According to r2SCAN+rVV10, Hf$_3$Te$_2$ in P$\bar{3}$m1, trigonal has an atomic volume of 25.4 Å^3/atom.
According to r²SCAN, Ca$_{16}$OsSi$_7$O$_{32}$ in Cm, monoclinic has a modulus of rigidity of 49 GPa and a Young's modulus of 125 GPa.
According to r2SCAN+rVV10, SrMnSbF in P4/nmm has a largest atom-resolved magnetic moment of 4.09 μB, a saturation magnetisation μ_0M_s of 0.00 T and an energy of the lowest non-ferromagnetic order relative to the ferromagnetic state of -355 meV per magnetic atom.
At the GGA-PBEsol level, InSnO$_2$ in R$\bar{3}$m, rhombohedral shows an atomic volume of 15.8 Å^3/atom.
At the r2SCAN+rVV10, against HSE06's band edges level, interstitial hydrogen in In$_7$Te$_{10}$ in R32, rhombohedral shows a distance of the deepest charge transition level from the closer band edge of 0.44 eV, a donor ionisation energy (E$_C$ − E$_D$) of 0.44 eV, an acceptor CTL w.r.t. VBM of 1.28 eV and a formation energy of H_i⁺ at the VBM of 0.44 eV.
According to r²SCAN, a (221)-oriented surface of A15 V$_3$Co (non-spin-polarized) has a surface energy γ of 3.35 J/m^2.
At the HSE level, MgCr2O4 in Fd-3m shows a computed E$_g$ (direct) of 4.75 eV. As measured, MgCr2O4 (Fd-3m) has an optical gap of 1.95 eV (nanostructure, diffuse reflectance).
At the r2SCAN+rVV10 level, a (010)-oriented surface of LiAlS$_2$ in Pna2$_1$, orthorhombic shows a VBM depth below vacuum of 6.68 eV.
According to r²SCAN, monoclinic Nb$_6$C$_5$ has a bulk elastic modulus of 275 GPa.
According to r2SCAN+rVV10, BiCrSb$_{14}$Te$_{24}$ in Cm, monoclinic (gap: HSE06, wavelength: 589, thickness: 500) has a computed Kane energy at the minimum direct band gap of 0.11 eV.
At the r²SCAN level, Mg2ZnO3 in Immm shows a hole effective mass in the lightest direction of 0.88 m_0, a largest principal effective mass of holes of 8.91 m_0, an absolute VBM offset between spin channels of 0.00 eV and an energy separation to the next band at the valence band maximum of 0.67 eV.
According to r²SCAN, AcPt$_3$ in P6$_3$/mmc, hexagonal has a computed E$_{gap}$ of 0.00 eV.
According to r²SCAN, Mg$_2$ZrSn in P4/mmm, tetragonal has a magnetization M of 0.00 μB per atom.
According to HSE, YZnAsO in P4/nmm, tetragonal has a magnetization M of 0.00 μB per atom.
At the r²SCAN level, the (100) surface of MgBeO2 in Pna21 shows a VBM depth below vacuum of 5.84 eV.
According to G0W0 from r2SCAN, before the exciton, BaSb$_2$B$_2$O$_7$ in R32, rhombohedral has a computed G0W0 band gap without excitonic effects of 4.47 eV.